Computed values

Crystal  Space group  System  Functional  Result  experiment
CuInSe2  R3m  -2.25% biaxial strain in the (10-10) plane  PBE  lattice parameter c 19.94 angstrom; density ρ 5.628 g/cm3; mean nearest-neighbour (NN) spacing 2.480 angstrom; shortest center-to-vertex distance in the Cu coordination polyhedron 2.423 angstrom; longest Cu–neighbour distance in the first coordination sphere 2.524 angstrom; lattice strain perpendicular to the (101̄0) planes 2.068 %  unstrained CuInSe2 (chalcopyrite, I-42d): density 5.77 g/cm³
SrTiO₃  R3m  biaxially strained by +0.75% in the (112̄0) plane  PBE  lattice parameter c 6.911 angstrom; density ρ 4.884 g/cm3; mean nearest-neighbour (NN) spacing 2.050 angstrom; shortest center-to-vertex distance in the O coordination polyhedron 1.884 angstrom; longest O–neighbour distance in the first coordination sphere 2.104 angstrom; lattice strain perpendicular to the (112̄0) planes -0.376 %  unstrained SrTiO3 (cubic perovskite, Pm-3m): density 5.116 g/cm³ (X-ray density)
calcite-type InBO₃  R3̄c  biaxially strained by -3% in the (101̄0) plane  r2SCAN  lattice parameter c 15.05 angstrom; density ρ 5.670 g/cm3; mean nearest-neighbour (NN) spacing 1.523 angstrom; shortest center-to-vertex distance in the O coordination polyhedron 1.369 angstrom; longest O–neighbour distance in the first coordination sphere 1.376 angstrom; lattice strain perpendicular to the (101̄0) planes 2.609 %  unstrained InBO3 (R-3c): a = 4.822, c = 15.438 Å (296 K, diffraction)
GaAlAsSb  R3m  +2% biaxial strain in the (10-10) plane  PBEsol  lattice parameter c 20.91 angstrom; density ρ 4.602 g/cm3; mean nearest-neighbour (NN) spacing 2.533 angstrom; shortest center-to-vertex distance in the As coordination polyhedron 2.503 angstrom; longest As–neighbour distance in the first coordination sphere 2.547 angstrom; lattice strain perpendicular to the (101̄0) planes -1.244 %  -